Calculated properties

crystal	symmetry	case	expt.	theory	remark	result
rhombohedral lanthanum gold oxide (LaAuO2)	#166	-	-	PBEsol+D3(BJ)	-	calculated lowest direct band-gap energy E_dir 2.540 eV
monoclinic ordered Sc0.5Al0.5N	#12	+1% uniaxial strain along [100]	-	hybrid DFT (HSE06)	-	calculated lowest direct band-gap energy E_dir 2.780 eV
tetragonal ordered CdS0.5Se0.5	#122	-	-	hybrid DFT (HSE06)	-	calculated lowest direct band-gap energy E_dir 1.740 eV
monoclinic WRe2S2Se4	#8	-	-	HSE06+D3(BJ)	-	calculated lowest direct band-gap energy E_dir 0.941 eV; harmonic mean of the directional hole effective masses 1.224 mₑ
trigonal HfSSe	#156	-	-	HSE06+D3(BJ)	-	calculated lowest direct band-gap energy E_dir 1.577 eV
WMoO6	R3m	at 2 GPa	-	N12	-	calculated lowest direct band-gap energy E_dir 1.954 eV
rhombohedral MgZn3SeTe3	#160	-	-	DFT (LDA)	-	calculated lowest direct band-gap energy E_dir 1.334 eV
orthorhombic Cs2Rb2NaAg3S4	#42	-	-	HSEsol	-	calculated lowest direct band-gap energy E_dir 2.028 eV
CsKRb2Mg4P4	I4mm	+1% biaxial strain in the (100) plane	-	GW (G0W0@r2SCAN)	-	calculated lowest direct band-gap energy E_dir 2.609 eV
InGaB2N4	I-42m	+1.6% biaxial strain in the (110) plane, other dimensions held	-	DFT-PBEsol	-	calculated lowest direct band-gap energy E_dir 1.672 eV
tetragonal sodium indium sulfide (NaInS2)	#122	-	-	GW (G0W0@r2SCAN)	-	calculated lowest direct band-gap energy E_dir 3.638 eV
cubic Mg-Ti-Ir-Ga compound MgTiIrGa	#216	+2% uniaxial strain along [111]	-	WC	-	calculated lowest direct band-gap energy E_dir 1.090 eV
Cd3Mg4S6Se	R3m	-	-	optB88-vdW	-	calculated lowest direct band-gap energy E_dir 1.882 eV
BaWO4	I41/amd	-	-	LAK	-	calculated lowest direct band-gap energy E_dir 4.924 eV
C6H4ClNO2	P1	-	-	PBEsol+D3(BJ)	-	calculated lowest direct band-gap energy E_dir 3.225 eV
monoclinic gallium telluride (Ga2Te3)	#11	-	-	hybrid DFT (HSE06)	-	calculated lowest direct band-gap energy E_dir 0.552 eV
CsK2Na2H5	C2/m	-	-	HSE12s+SOC	-	calculated lowest direct band-gap energy E_dir 3.705 eV
hexagonal molybdenum nitride (MoN2)	#194	at 15 GPa	-	mBEEF	-	calculated lowest direct band-gap energy E_dir 1.356 eV
rhombohedral ordered In0.6Al0.4As	#160	on the lattice of In3Al2P5	-	DD-r2SCANH	-	calculated lowest direct band-gap energy E_dir 1.791 eV
monoclinic BiSBr	#11	+1.6% biaxial strain in the (100) plane, other dimensions held	BiSBr (Pnma): smallest direct gap = 1.97 eV (nanostructure, diffuse reflectance)	evGW@r2SCAN	-	calculated lowest direct band-gap energy E_dir 3.181 eV
Ag2PbSiTe4	I-42m	on the lattice of Ag2CdSiTe4	-	hybrid DFT (HSE06)	-	calculated lowest direct band-gap energy E_dir 1.394 eV
Ga3P2As	I-4m2	-3% biaxial strain in the (001) plane	-	DFT (LDA)	-	calculated lowest direct band-gap energy E_dir 1.244 eV
monoclinic ordered Si0.5Ge0.125Sn0.375	#3	-	-	hybrid DFT (HSE06)	doubtful	calculated lowest direct band-gap energy E_dir 0.277 eV
tetragonal cesium rubidium magnesium phosphide (CsRbMg2P2)	#99	-	-	rSCAN	-	calculated lowest direct band-gap energy E_dir 1.967 eV
Mg3ZnO4	Pm-3m	-	-	DFT (LDA)	-	calculated lowest direct band-gap energy E_dir 3.645 eV
Cs2Li2SeTe	P4mm	-	-	TPSSh	-	calculated lowest direct band-gap energy E_dir 3.136 eV
Cd5STe4	I-4	+2.25% shear strain between [001] and [110]	-	r2SCAN+SOC	-	calculated lowest direct band-gap energy E_dir 0.909 eV
spinel CdIn2O4	Fd-3m	-	-	r2SCAN+rVV10	-	calculated lowest direct band-gap energy E_dir 1.620 eV
tetragonal Li4IClBr2	#82	-	-	DFT-PBEsol	-	calculated lowest direct band-gap energy E_dir 4.484 eV
cubic Li-Sc-Ni-Pb compound LiScNiPb	#216	-	-	DFT-PBEsol	-	calculated lowest direct band-gap energy E_dir 0.889 eV
rhombohedral ZrGe4SiN8	#160	-	-	evGW@r2SCAN	-	calculated lowest direct band-gap energy E_dir 2.631 eV
NaHS	I4/m	-2.4% biaxial strain in the (001) plane	-	evGW0@r2SCAN	-	calculated lowest direct band-gap energy E_dir 5.310 eV